Calculated properties

## CaSn3Se2S2 (space group P4/mmm, No. 123)
PBEsol results
lattice constant a: 5.833 Å
lattice constant c: 5.838 Å
density: 5.168 g/cm³
mean distance to the nearest neighbour: 2.917 Å
shortest distance from Ca to its first shell of neighbours: 2.917 Å
longest distance from Ca to its first shell of neighbours: 2.919 Å

## AuSbAsI (space group P3m1, No. 156), at a pressure of 2 GPa
PBE results
lattice constant a: 3.994 Å
density: 8.448 g/cm³
mean distance to the nearest neighbour: 2.850 Å
mean distance from the I site to its first shell of neighbours: 3.087 Å

## MnVO2F2 (space group Ama2)
PBE+U results
lattice constant a: 12.43 Å
lattice constant b: 6.994 Å
lattice constant c: 6.707 Å

## Pb2HfTiO6 (space group I4mm), at 2.5 GPa
r2SCAN results
lattice constant a: 5.654 Å
lattice constant c: 8.207 Å
density: 9.325 g/cm³
mean distance to the nearest neighbour: 2.052 Å
shortest distance from O to its first shell of neighbours: 1.832 Å
longest distance from O to its first shell of neighbours: 2.147 Å

## Y3Al2 (space group P42/mnm, No. 136), ε_[001] = +1.2%, uniaxial
PBE results
lattice constant a: 8.217 Å
lattice constant c: 7.722 Å
density: 4.085 g/cm³
mean distance to the nearest neighbour: 3.002 Å
shortest distance from Y to its first shell of neighbours: 3.071 Å
longest distance from Y to its first shell of neighbours: 3.903 Å
experiment: unstrained Y3Al2 (P42/mnm): a = 8.239, c = 7.648 Å; unstrained Y3Al2 (phase not stated): density 4.101 g/cm³ (X-ray density)

## MoSSe (space group P-6m2, No. 187), at a pressure of 2 GPa
PBE+D3(BJ) results
lattice constant a: 3.189 Å
lattice constant c: 12.12 Å
density: 6.438 g/cm³
mean distance to the nearest neighbour: 2.456 Å
shortest distance from S to its first shell of neighbours: 2.406 Å
longest distance from S to its first shell of neighbours: 2.406 Å

## Ta2SiS2 (space group R-3m, No. 166)
PBE+D3(BJ) results
lattice constant a: 3.503 Å
lattice constant c: 25.66 Å
density: 8.295 g/cm³
mean distance to the nearest neighbour: 2.500 Å
shortest distance from Ta to its first shell of neighbours: 2.493 Å
longest distance from Ta to its first shell of neighbours: 2.510 Å

## V2W3N5 (space group P-6m2, No. 187)
PBE results
lattice constant a: 2.830 Å
lattice constant c: 14.02 Å
density: 12.36 g/cm³
mean distance to the nearest neighbour: 2.139 Å
shortest distance from V to its first shell of neighbours: 2.093 Å
longest distance from V to its first shell of neighbours: 2.113 Å

## SbTaAs2I2 (space group P3m1, No. 156), at a pressure of 4 GPa
PBE+D3(BJ) results
lattice constant a: 3.604 Å
lattice constant c: 13.04 Å
density: 8.001 g/cm³
mean distance to the nearest neighbour: 2.752 Å
mean distance from the I site to its first shell of neighbours: 3.340 Å

## NbWS3Te (space group Pmm2)
PBE+D3(BJ) results
lattice constant a: 3.296 Å
lattice constant b: 12.59 Å
lattice constant c: 5.669 Å
density: 7.066 g/cm³
mean distance to the nearest neighbour: 2.476 Å
shortest distance from Te to its first shell of neighbours: 2.722 Å

## ZrSnS4 (space group P2/m, No. 10), at a pressure of 0.5 GPa
PBE+D3(BJ) results
lattice constant a: 5.655 Å
lattice constant b: 3.631 Å
lattice constant c: 6.384 Å
density: 4.285 g/cm³
mean distance to the nearest neighbour: 2.551 Å
shortest distance from Zr to its first shell of neighbours: 2.549 Å

## ordered WSe1.5S0.5, sheet
PBE results
lattice constant a: 6.569 Å
lattice constant b: 11.38 Å
mean distance to the nearest neighbour: 2.481 Å
height between the outermost atoms: 3.451 Å
shortest distance from W to its first shell of neighbours: 2.414 Å
longest distance from W to its first shell of neighbours: 2.556 Å

## GeBi4Te7 (space group P-3m1, No. 164), ε_[1-100] = -2.25%, uniaxial
rVV10 results
lattice constant a: 4.390 Å
lattice constant c: 24.46 Å
density: 7.226 g/cm³
mean distance to the nearest neighbour: 3.103 Å
shortest distance from Te to its first shell of neighbours: 3.051 Å
longest distance from Te to its first shell of neighbours: 3.323 Å
experiment: unstrained GeBi4Te7 (GeSb4Te7 type, trigonal, P-3m1): a = 4.36 Å; unstrained GeBi4Te7 (hexagonal, P-3m1): density 7.61 g/cm³

## ordered Hf0.5Zr0.5Cl3 (space group P312, No. 149), at a pressure of 1.5 GPa
PBE+D3(BJ) results
lattice constant a: 5.970 Å
lattice constant c: 5.844 Å
density: 4.441 g/cm³
mean distance to the nearest neighbour: 2.496 Å
shortest distance from Cl to its first shell of neighbours: 2.491 Å
longest distance from Cl to its first shell of neighbours: 2.531 Å

## aktashite (Cu6Hg3As4S12)
PBEsol results
lattice constant a: 13.63 Å
lattice constant c: 9.248 Å
density: 5.581 g/cm³
mean distance to the nearest neighbour: 2.299 Å
shortest distance from S to its first shell of neighbours: 2.239 Å
longest distance from S to its first shell of neighbours: 2.563 Å
experiment: a = 13.73, c = 9.329 Å (diffraction), density 5.5 g/cm³ (aktashite, experimental density)

## HfTiO4 (space group P-421m)
PBEsol results
lattice constant a: 4.703 Å
lattice constant c: 6.149 Å
density: 7.088 g/cm³
mean distance to the nearest neighbour: 1.969 Å
experiment: HfTiO4 (Pbcn): density 7.21 g/cm³